Simulation summary

We ran PBE+D3 on ErPO4 (I4_1/amd) and found that its lattice constant a is 6.858 Å and its unit cell dimension c is 5.997 Å. As measured, it has a = 6.851, c = 5.997 Å (xenotime, single crystal, single-crystal X-ray diffraction).
We ran r²SCAN0 on CsBi3Se5 (Pnma) and found that its lattice constant a is 22.907 Å, its b-axis lattice constant is 4.161 Å and its unit cell dimension c is 12.453 Å. As measured, it has a = 22.74, b = 4.171, c = 12.472 Å (293 K, diffraction, on the paper's own axes).